Formula	Symmetry	System	Method	Remark	Result	measured
AgCoO2	R-3m, #166	-	CHGNet 0.3.0+D3(BJ) (machine-learned potential)	without LO-TO splitting	top optical phonon 530 cm⁻¹	-
4H-ZnS	P6_3mc, #186	started as P63mc (form 1)	PBE+D3	-	theoretical smallest direct gap 2.403 eV	band gap 3.85 eV (4H)
ZrMoS5	Pm, #6	at 6 GPa	DFT (PBEsol)	doubtful	density of states within about 0.2 eV of the Fermi level 0.200 states/eV per atom	-
In2Ga3AlP6	Cm, #8	+0.8% biaxial strain in the (100) plane	DFT (PBEsol)	-	hole mass (harmonic mean over directions) 0.250 m_e; energy relative to the unstrained cell 1.289 meV/atom; mean in-plane stress, positive in tension 1.248 GPa	-
Cd6S3Se2Te	P31m, #157	-	PET-OMAD-S (machine-learned potential)	-	bulk modulus 53 GPa	-
Mn2AlO4	Imma, #74	+1.5% biaxial strain in the (001) plane, other dimensions held	DFT (PBE)	-	mean distance to the nearest neighbour 1.878 Å; shortest distance from Mn to its first shell of neighbours 1.996 Å; longest distance from Mn to its first shell of neighbours 2.196 Å	-
monoclinic CuMnO2	-	+3.6% shear strain between [001] and [010]	MACE-MPA-0 (machine-learned potential)	not the ground state	energy relative to the unstrained cell 1.117 meV/atom; shear stress 0.821 GPa	-
K4CuAgP2	C2/m, #12	+1.5% biaxial strain in the (100) plane	DFT (PBEsol)	-	mean electron mass 0.40 electron masses	-
LaTe3	-	2D slab, +1% biaxial strain in its plane	revPBE	doubtful	density of states within about 0.2 eV of the Fermi level 0.254 states/eV per atom	-
WTe2	-	sheet	DFT (PBEsol)	-	theoretical smallest direct gap 1.184 eV	-
InAlN2	P3m1	-	GW (G₀W₀@PBE)	-	theoretical smallest direct gap 1.518 eV	Al0.5In0.5N (alloy, wurtzite, P63mc): optical gap 2.56 eV (film, sputtered on sapphire, degenerate n-type 10^20-10^21 cm-3, Burstein-Moss shifted)
SnGeO2	P4/nmm, #129	-	DFT-LDA	-	theoretical band gap 0.68 eV	-
In2S2Te	I4/mmm, #139	-	LAK	-	theoretical band gap 0.00 eV	-
Ru7Rh3	P3m1, #156	+1% biaxial strain in the (10-10) plane	DFT (PBE)	-	density of states within about 0.2 eV of the Fermi level 0.994 states/eV per atom	-
RbCdF3	Pm-3m, #221	on the lattice of RbMnF3	DFT (PBEsol)	-	shear modulus (Hill average) 31.55 GPa; Young's modulus (Hill average) 87.00 GPa; elastic constant C11 223.2 GPa; elastic constant C12 67.67 GPa; elastic constant C44 15.45 GPa; highest zone-centre vibration of the computed cell 626.6 cm⁻¹	unstrained RbCdF3 (Pm-3m): shear modulus 25.7 GPa, C11 109.6 GPa, C12 37.3 GPa, C44 20.4 GPa
T2-MgAl2C2	P-3m1	-	PET-OMat-S (machine-learned potential)	-	volume 11.5 Å³ per atom	volume 11.49 Å³/atom (298 K, diffraction)